Computed values

LuBiAl2O6 (R3)
functional: GGA-PBEsol
highest Γ-point phonon frequency of the simulation cell: 714.4 cm-1
formation energy referenced to the R3c phases of BiAlO3 and LuAlO3: 24.01 meV per atom

TiNbMoSi6 (P2)
functional: GGA-PBEsol
average DOS within approximately ±0.4 eV of the Fermi level: 0.329 states/eV per atom

Mg2ZnHgSeTe3 (Aem2)
functional: GGA-PBE
atomic volume: 32 A^3/atom

BaSrScNbO6 (P4/nmm)
functional: MACE-MPA-0 (machine-learned potential)
atomic volume: 14 A^3/atom

(100)-oriented ferroelectric orthorhombic HfO2 surface, thickness t = 5.3 Å
functional: GGA-PBE
mean distance to the closest neighbouring atom: 2.000 Å
distance between the top and bottom atomic planes of the slab: 4.547 Å
shortest interatomic contact: 1.983 Å

MgCdZn2S4 (R3m), (11-20) surface, 7.8 Å film
functional: GGA-PBEsol
calculated band-gap energy: 2.4 eV

Zr3TiO8 (I-42m)
functional: r2SCAN meta-GGA
unit-cell edge length a: 5.045 Å
unit cell dimension c: 10.46 Å

(11-20)-oriented WC-type MoP surface, thickness t = 8.1 Å
functional: rev-vdW-DF2
calculated band-gap energy: 0.0 eV
measured: bulk MoP (P-6m2): band gap 0 eV (a metal, no gap)

NiSi (Pmmn), (010) surface, 6.5 Å film
functional: GGA-PBE
work function φ: 4.9 eV
measured: NiSi (Pnma): work function 4.84 eV

Sc3CdAg2Sn3 (Amm2)
functional: r2SCAN meta-GGA
calculated band-gap energy: 0.0 eV

CsHgF3 (P4/mmm), neutral H interstitial, under +2% of biaxial strain in the (001) plane, 30-atom cell
functional: GGA-PBE
remark: doubtful
maximum local spin moment: 0.695 Bohr magnetons

C14 HfAl2 (P63/mmc), neutral Hf-on-Al antisite (site 1 of 2), 36-atom cell
functional: r2SCAN meta-GGA
mean radial displacement of the defect's first coordination shell (positive outward): 0.041 Å
largest atomic shift in the host crystal: 0.069 Å

PdZn (R-3m)
functional: SevenNet-0 (machine-learned potential)
atomic volume: 15 A^3/atom
measured: PdZn (P4/mmm): volume 14.06 Å³/atom (diffraction)

(100)-oriented beta-tin-type InSb surface, thickness t = 17.9 Å
functional: r2SCAN meta-GGA
surface energy σ: 0.4 J m-2

Pt3Zn3Sn2 (Pmm2)
functional: r2SCAN meta-GGA
unit-cell edge length a: 4.808 Å
cell parameter along the b axis: 5.979 Å
unit cell dimension c: 4.644 Å

Co3Pd (Imm2)
functional: r2SCAN meta-GGA
net magnetic moment μ: 1.5 μB/atom

(11-20)-oriented Be surface (P63/mmc), thickness t = 13.6 Å
functional: PET-OMAD-S (machine-learned potential)
surface energy σ: 2.3 J m-2
measured: Be (hcp, P63/mmc): mean surface energy 1 J/m²

Sc3In2N5 (C2/m), neutral indium vacancy (V(In)), calculated in a cell of 30 atoms
functional: GGA-PBEsol
remark: doubtful: the moment doesn't fit the electron count, so bands are partly filled on this k-mesh
net spin magnetic moment per cell: 1.702 Bohr magnetons
maximum local spin moment: 0.149 Bohr magnetons

SnMoS2Se2 (Pm), two-dimensional crystal, layer count 1
functional: GGA-PBE
average DOS within approximately ±0.2 eV of the Fermi level: 0.363 states/eV per atom

MgCd3Zn4O8 (P3m1), neutral Zn interstitial, 32-atom cell, from the pure elements
functional: RPBE
remark: doubtful: it includes the strain energy of another functional's geometry
ΔE_f: 3.0 eV

Ni2Cu5 (C2/m), (001) surface, 14.9 Å film
functional: DFT-LDA
average DOS within approximately ±0.2 eV of the Fermi level: 0.633 states/eV per atom

beta-MoSi2 (P6222), (0001) surface, 6.6 Å film
functional: HSE06 hybrid DFT
work function φ: 4.3 eV
measured: MoSi2 (I4/mmm): work function 4.73 eV

(001)-oriented monoclinic ZrO2 surface, thickness t = 7.8 Å
functional: PET-OMAD-S (machine-learned potential)
surface energy σ: 1.4 J m-2
measured: ZrO2 (monoclinic, P21/c): mean surface energy 2.9 J/m² (surface enthalpy, hydrated surface, averaged over facets, calorimetry on nanoparticles)

Y2TaNbO8 (C2)
functional: TPSS
calculated largest gap near E_F: 3.763 eV
calculated E_gap (HOMO-LUMO): 3.763 eV